Computed values

Fe5B2Sn [No. 140]; PBE; net magnetization: 1.11 Bohr magnetons per atom
Ge4STe3 [No. 6], under biaxial strain of +2.25% in the (001) plane; GW (G0W0 from PBE); computed direct gap E_g,dir: 0.555 eV
HfTe2I2, 2D sheet; LDA; computed direct gap E_g,dir: 1.099 eV
BiCuLi2 [No. 225], at p = 8 GPa; PBEsol (remark: without LO-TO splitting); highest-frequency Γ mode without LO–TO splitting: 391 1/cm
Re2S3Se [No. 156]; PBEsol; density of states within about 0.2 eV of the Fermi energy: 0.770 states/eV per atom
NiPtCo2As2 [No. 189]; PBE; volume: 13.3 Å³/atom
VTiBa2S6 [No. 164], +2.25% biaxial strain in (0001), no Poisson relaxation; PBE (remark: doubtful); density of states within about 0.2 eV of the Fermi energy: 0.342 states/eV per atom
Al3N2Sb [P3m1]; PET-MAD-S 1.6 (machine-learned potential); volume: 15.5 Å³/atom
Li5As [No. 155]; LAK; computed bandgap energy: 0.00 eV
PbSi3C2Ge2 [No. 156]; GFN1-xTB (tight binding); volume: 17.3 Å³/atom
Ta3CN2 [No. 44]; PET-OMat-S (machine-learned potential); E_f: -0.90 eV per atom
scandium orthotantalate [No. 2], ε_[100] = +1%, uniaxial; PBEsol; unit-cell parameter a: 5.025 Å; lattice parameter b: 5.096 Å; cell length c: 5.180 Å; calculated density: 7.378 g/cm3; avg. NN distance r_NN: 1.986 Å; minimum first-shell distance around Sc: 2.068 Å
CrTa3C2 [No. 194]; MACE-MPA-0 (machine-learned potential); arithmetic mean of the Voigt and Reuss shear moduli: 97.55 GPa; VRH Young's modulus: 256.8 GPa; elastic modulus C11: 385.6 GPa; elastic modulus C12: 219.4 GPa; elastic modulus C13: 137.2 GPa; elastic modulus C33: 355.7 GPa
hexagonal perovskite rubidium nickel trichloride; PBE; volume: 26.2 Å³/atom; vs experiment: volume = 24.74 Å³/atom (diffraction)
arsenious sulfide [No. 2]; GLLB-SC; hole effective mass (harmonic mean over directions): 1.253 m_e
InGaO2 [R3m]; SevenNet-0 (machine-learned potential) (remark: doubtful: it includes the strain energy of another functional's geometry); E_f: -1.39 eV per atom
Hf3BC2 [I4/mmm]; PET-OMAD-S (machine-learned potential); lowest zone-centre optic mode frequency (negative when imaginary): 111.2 1/cm
CoSr2GeSi2 [No. 69]; PBE; largest local magnetic moment (spin contribution): 0.820 μ_B
B6N5P [No. 8], under biaxial strain of +2% in the (010) plane; MACE-MPA-0 (machine-learned potential); elastic strain energy: 11.38 meV atom⁻¹; average in-plane stress (tensile positive): 12.84 GPa
cubic K2SnBr6 [Fm-3m], -0.5% biaxial strain in the (110) plane; PBE; volume: 35.3 Å³/atom
lutetium orthotantalate [No. 115]; PBEsol; hole effective mass (harmonic mean over directions): 1.404 m_e
CdCl2-type nickelous chloride, under biaxial strain of -3% in the (0001) plane; vdW-DF-C09; lowest zone-centre optic mode frequency (negative when imaginary): 181.0 1/cm
Fe2Ni [No. 12]; PBEsol; calculated density: 9.117 g/cm3; avg. NN distance r_NN: 2.390 Å; unit-cell parameter a: 7.734 Å; lattice parameter b: 3.391 Å; cell length c: 2.472 Å; conventional unit cell angle β: 106.8 degrees
Ge3N4 [P31c], +1% biaxial strain in the (10-10) plane; r2SCAN (remark: doubtful); hole effective mass (harmonic mean over directions): 1.406 m_e